Ba2Hf2Si3O12 [P212121] by hybrid DFT (HSE06) → calculated bandgap energy 6.5 eV
1T-HfS2 [P-3m1] by r²SCAN+rVV10 → calculated bandgap energy 1.3 eV [experiment: band gap 1.9 eV]
ordered SnAs₀.₂₅P₀.₇₅ [R-3] by hybrid DFT (HSE06) → calculated bandgap energy 0.7 eV
Al₅Sb₃Te₃ [Pmm2] by hybrid DFT (HSE06) → calculated bandgap energy 1.5 eV
Ba₄YBi₂TaO₁₂ [Cm] by hybrid DFT (HSE06) → calculated bandgap energy 2.5 eV
HfZr₂Se₆ [P-31m] by hybrid DFT (HSE06) → calculated bandgap energy 1.0 eV
Dy₉H₁₁S₈ [R-3m] by hybrid DFT (HSE06) (remark: 4f levels left out) → calculated bandgap energy 2.7 eV
LiCa₅Mg₉P₉S [P3m1] by hybrid DFT (HSE06) → calculated bandgap energy 1.2 eV
ordered BaIn₂As₀.₅P₁.₅ [P3m1] by G0W0 with spin-orbit coupling → calculated bandgap energy 0.6 eV
LaTa3O6 [P63/mcm] by DFT (r2SCAN) → calculated bandgap energy 1.6 eV
Cs₆Cd₆Te₁₁ [Pbam] by r²SCAN+rVV10 → calculated bandgap energy 1.4 eV
ThN₂ [I4/mmm] by hybrid DFT (HSE06) → calculated bandgap energy 0.0 eV
SbS₂ [C2/m] by hybrid DFT (HSE06) → calculated bandgap energy 1.7 eV
MgO₂ [Pa-3] by hybrid DFT (HSE06) → calculated bandgap energy 6.6 eV [experiment: MgO2 (Pa-3): optical gap 4.41 eV (nanostructure, UV-Vis absorption)]
2H-CuAlO2 [P63/mmc] by DD-r²SCANH with spin-orbit coupling → calculated bandgap energy 4.0 eV
Ge13Se3 [Pmma] by hybrid DFT (HSE06) → calculated bandgap energy 0.3 eV
Re₂IrB₆ [Cmcm] by DFT (r2SCAN) → calculated bandgap energy 0.0 eV
ordered Cd₀.₅Zn₀.₅I₂ [I4₁cd] by hybrid DFT (HSE06) → calculated bandgap energy 3.6 eV
MgMnMo₃O₈ [P6₃mc] by hybrid DFT (HSE06) → calculated bandgap energy 2.6 eV
YTa2O5N [Pna21] by DFT (r2SCAN) → calculated bandgap energy 3.4 eV
NaCu3Hf2O6 [C2/m] by hybrid DFT (HSE06) → calculated bandgap energy 3.7 eV
AgAlSi₂As₄ [I-4] by hybrid DFT (HSE06) → calculated bandgap energy 1.4 eV
Pd12O6BrCl11 [P21] by DFT (r2SCAN) → calculated bandgap energy 1.0 eV
BeRe₂O₈ [P-3m1] by hybrid DFT (HSE06) → calculated bandgap energy 5.0 eV